AlVO3 in R-3 by HSE06 → calculated smallest direct gap 3.20 eV, theoretical density 4.51 g/cm³, energy relative to competing phases 21 meV atom⁻¹
V2O5 in C2/m by HSE06 → calculated smallest direct gap 3.45 eV; vs experiment: V2O5 (Pmmn): smallest direct gap = 2.3 eV (powder, diffuse reflectance)
Bi(TeO3)I in P21/c by HSE06 → calculated smallest direct gap 3.47 eV, calculated band-gap energy (incl. SOC) 2.92 eV, theoretical density 6.28 g/cm³, energy relative to competing phases -3 meV atom⁻¹
Ba7Cu8HgSi16O48 in P1 by HSE06 → calculated smallest direct gap 3.68 eV, theoretical density 4.34 g/cm³
Cs2O in P-3m1 by HSE06 → calculated smallest direct gap 2.69 eV, calculated band-gap energy (incl. SOC) 2.09 eV; vs experiment: Cs2O (R-3m): smallest direct gap = 2.2 eV (powder, 4.2 K, optical absorption), optical gap = 1.65 eV (an indirect edge, at 4.2 K, by optical absorption)
Re3TcGa2Al2Si4 in P4mm by HSE06 → calculated smallest direct gap 1.36 eV, calculated band-gap energy (incl. SOC) 0.85 eV
RaAgBiTe3 in Cmcm by HSE06 → calculated smallest direct gap 1.74 eV, calculated band-gap energy (incl. SOC) 0.52 eV
Ni3Ga2Ge3O12 in C2/m by HSE06 → calculated smallest direct gap 3.17 eV, theoretical density 5.89 g/cm³, energy relative to competing phases 68 meV atom⁻¹